Crystal; Space group; Case; Method; Mean atomic volume [A^3/atom]; measured
ordered W0.5Mo0.5Se2; Amm2, #38; -; SevenNet-0+D3(BJ) (machine-learned potential); 20; -
La2Co4InGa3; P-4m2; +0.5% uniaxial strain along [001]; DFT (PBEsol); 17; -
Pt7Al; Fm-3m; -; r2SCAN+SOC; 15; -
CrV2Si6; C222, #21; +1% biaxial strain in the (100) plane; PET-OMat-S (machine-learned potential); 13; -
K4TlInCl6; C2/m; -; HSE06 hybrid DFT; 33; -
ordered SnPbS0.5Se1.5; P3m1, #156; -; DFT (PBEsol); 33; -
La2S2Te; Immm, #71; -; rev-vdW-DF2; 36; -
BiOF; R-3m, #166; at 9 GPa; HSE06 hybrid DFT; 14; BiOF (P4/nmm) at ambient pressure: volume 14.57 Å³/atom (diffraction)
MoNb3N4; P-6m2, #187; -; r2SCAN meta-GGA; 11; -
PbRhSc; Pnma, #62; -; r2SCAN+SOC; 20; -
C6H4BrPO2; P1; at 2 GPa; HSE06+D3; 12; -
Ge4Sn2S3Te3; P3m1, #156; -; DFT (PBEsol); 24; -